Calculations on β-Mo2N(100) with r2SCAN yield a work function of 4.0 eV. In the lab, Mo2N (phase not stated) shows a work function of 5.33 eV.
With HSE06, we obtain for cubic WSnCu6Se8 (F-43m, #216) a theoretical band gap of 1.1 eV.
With r2SCAN, we obtain for orthorhombic Sm3SbO7 (Cmcm, #63) a bulk modulus of 165 GPa.
Calculations on AgHg11Cd15Te20Se6 (R3m) (no spin) with r²SCAN+rVV10 yield a volume of 34 Å³ per atom.
With r2SCAN, we obtain for C-type Lu2Si2O7(110) a surface energy of 1.2 J/m².
With r2SCAN, we obtain for Cs2NaYBr6 (R-3m) a formation energy of -2.1 eV per atom.
With r2SCAN, we obtain for SrF2 (Pnma) a volume of 15 Å³ per atom. In the lab, SrF2 (Fm-3m) shows a volume of 15.54 Å³/atom (diffraction).
Calculations on monoclinic Au3AgPd4Ni2 (C2/m, #12) with r²SCAN+rVV10 yield a density of 13.81 g/cm³, an energy above competing phases of 36 meV/atom, a cohesive energy of 4.27 eV/atom and a states at Fermi level of 0.47 per eV per atom.
Calculations on CaMgCdP2 (P3m1) with r2SCAN yield a binding energy of a hydrogen-like donor of 39.9 meV, an orbital radius of a hydrogen-like donor of 10.7 Å and a static permittivity that screens a point charge of 15.6.
With DD-RSH-CAM with spin-orbit coupling, we obtain for spinel Rh2ZnO4 a theoretical excess of the least direct gap over the band gap by DD-RSH-CAM of 0.00 eV.
Calculations on orthorhombic Ga4Ni2Co3Ge2 (Immm, #71) with r2SCAN yield a largest atomic moment of 1.23 μB, a magnetisation of 0.00 T, a size of the spin polarisation at Fermi level of 0.00 % and a lead of parallel spins over the best other order of -8 meV per magnetic atom.
With derived from HSE06, and from the study of self-trapping (r²SCAN, with the carrier's self-interaction removed), we obtain for triclinic La5LiSi4ON10 (P1, #1) a theoretical band gap less the depth of the self-trapped hole's level of 2.73 eV.
Calculations on V_Ga^{0} in β-Ga2Se3 with r2SCAN yield a change of the net moment by a vacancy of 0.95 μB.
With r²SCAN+rVV10, we obtain for KNaNi2Rh2AlSi3 (P4mm) a volume of 18 Å³ per atom.
Calculations on interstitial H in TiZnGa2 (Pmma) with r2SCAN yield a binding energy of one added H atom of -0.92 eV, a volume that one added H atom takes up of 3.5 Å³ and a change of the cell's net moment with one H atom added of 0.00 μB.
Calculations on monoclinic Bi7LaS12 (P2_1/m, #11) with r²SCAN+rVV10 yield a volume of 25 Å³ per atom.
Calculations on tetragonal BeCdSe2 (I-42d, #122) with r²SCAN+rVV10, without spin-orbit coupling, over all directions yield an electron effective mass of 0.20 electron masses.
Calculations on monoclinic C2O7S(110) (P2_1, #4) with r²SCAN+rVV10 yield a surface energy of 0.1 J/m².
With HSE06 with spin-orbit coupling where it matters, at 300 K, we obtain for orthorhombic Cd2MgTe3 (Cmc2_1, #36) (carriers: holes) a density-of-states mass of the holes in HSE06 of 0.69 mₑ.
With r2SCAN, we obtain for orthorhombic Cu5Ba2Si2(001) (Cmcm, #63) a work function of 1.9 eV.
Calculations on tetragonal Zr2Si(332) (I4/mcm, #140) with r2SCAN yield a work function of 3.9 eV.
Calculations on H_i in half-Heusler CoHfSb with r2SCAN yield a binding energy of one added H atom of -1.30 eV, a volume that one added H atom takes up of 4.0 Å³ and a change of the cell's net moment with one H atom added of 0.99 μB.
Calculations on cubic Zn3Cu2Ni2Ge (Pn-3m, #224) with HSE06 yield a theoretical band gap of 0.0 eV.
Calculations on Mn4BAs2 (I4/mcm) with r2SCAN yield a formation energy of -0.2 eV per atom.
Calculations on rhombohedral AlGeSe (R-3m, #166) with r²SCAN+rVV10 yield a shear modulus of 23 GPa and a Young's modulus of 57 GPa.
Calculations on Na7O2(PO4) (P21) with r2SCAN yield a theoretical band gap of 2.7 eV.
With r²SCAN+rVV10, we obtain for orthorhombic TaCuCs2Se4 (Fddd, #70) a mean surface energy of the equilibrium shape of 0.27 J/m², a share of the equilibrium shape on its main form of face of 43 %, a flatness of the equilibrium shape of 1.23, an elongation of the equilibrium shape of 2.11, a sphericity of the equilibrium shape of 0.82 and a formation energy of a 5 nm particle of -1.080 eV per atom.
With r2SCAN, we obtain for rhombohedral Ca3TeO6 (R3, #146) a density of 4.28 g/cm³, an energy above competing phases of 32 meV/atom and a cohesive energy of 5.15 eV/atom.
Calculations on tetragonal Al2FeB2 (P4/mbm, #127) with r2SCAN yield a shear modulus of 136 GPa and a Young's modulus of 332 GPa.
With r2SCAN, we obtain for monoclinic Zr2Hf5N2(10-1) (C2/m, #12) a surface energy of 1.9 J/m².
Calculations on beta-GaSe (P6_3/mmc, #194) with r²SCAN+rVV10 yield a formation energy of -0.7 eV per atom. Experimentally, GaSe (phase not stated) has a formation enthalpy of -38 kcal/mol (298 K).
With r2SCAN, we obtain for tetragonal Na2CaO4 (I-42d, #122) a bulk modulus of 59 GPa.